Computed values

At the DFT-r2SCAN level, NiW$_{23}$N$_{48}$ (C2) shows a cell volume per atom of 20.4 Å³/atom.
According to r2SCAN+U, Zn$_3$Mo$_2$O$_9$ (P2$_1$/m) has a cell volume per atom of 14.6 Å³/atom. In experiments on it, the volume is 14.68 Å³/atom (diffraction).
At the DFT-r2SCAN level, alpha-Ta$_5$Si$_3$ (I4/mcm) shows a cell volume per atom of 15.8 Å³/atom. In experiments on Ta5Si3 (I4/mcm), the volume is 15.44 Å³/atom (diffraction).
At the DFT-r2SCAN level, Pd$_7$TlGe$_2$ (C2/m) shows a cell volume per atom of 15.7 Å³/atom.
According to r2SCAN+U, LiFeGe$_2$O$_6$ (C2/c) has a cell volume per atom of 10.9 Å³/atom. Experimentally, LiFeGe2O6 (P21/c) has a volume of 11.13 Å³/atom (diffraction).
At the DFT-r2SCAN level, Mn$_5$Ga$_2$Al (I4/mmm) shows a cell volume per atom of 14.0 Å³/atom.
According to DFT-r2SCAN, TcSi (P213) has a cell volume per atom of 13.3 Å³/atom.
According to r2SCAN+rVV10, Ni$_2$Ga$_3$ (P-3m1) has a cell volume per atom of 13.4 Å³/atom. Experimentally, it has a volume of 13.89 Å³/atom (diffraction).
At the r2SCAN+D4 level, Bi$_4$Te$_3$Se$_3$ (R3m) shows a cell volume per atom of 32.3 Å³/atom.
At the DFT-PBEsol level, SrBiVO$_5$ (P-1) shows a cell volume per atom of 15.7 Å³/atom.
According to HSEsol, rock-salt BaO (Fm-3m) has a cell volume per atom of 20.5 Å³/atom.
At the DFT-r2SCAN level, CuMg$_2$IrO$_6$ (P2$_1$/c) shows a cell volume per atom of 10.3 Å³/atom.
At the DFT-r2SCAN level, HgGe2O5 (P-1) shows a cell volume per atom of 11.7 Å³/atom.
According to r2SCAN+rVV10, Pb27PdTi2O33 (P1) has a cell volume per atom of 17.8 Å³/atom.
According to DFT-HSE06, CaHgO$_2$ (R-3m) has a cell volume per atom of 17.5 Å³/atom.
At the DFT-HSE06 level, Pr2Mo4O15 (P-1) shows a cell volume per atom of 15.9 Å³/atom.
According to r2SCAN+rVV10, HoAgSe2 (P212121) has a cell volume per atom of 24.1 Å³/atom.
At the DFT-r2SCAN level, WMo$_4$ (C2/m) shows a cell volume per atom of 15.7 Å³/atom.
At the DFT-r2SCAN level, Ti$_{36}$B (P-3m1) (no spin) shows a cell volume per atom of 17.1 Å³/atom.
According to DFT-r2SCAN, LaCoN$_3$ (P2$_1$/m) has a cell volume per atom of 13.1 Å³/atom.
At the DFT-r2SCAN level, K3AgSn3Se8 (P4/nbm) shows a cell volume per atom of 30.5 Å³/atom.
According to DFT-r2SCAN, Mg$_2$HgZnS$_4$ (I-42m) has a cell volume per atom of 22.6 Å³/atom.
At the DFT-r2SCAN level, Zr$_2$CuAl$_5$ (Pbam) shows a cell volume per atom of 16.6 Å³/atom.
At the r2SCAN+rVV10 level, wurtzite ZnTe (P6$_3$mc) shows a cell volume per atom of 28.1 Å³/atom. In experiments on it, the volume is 27.59 Å³/atom (diffraction).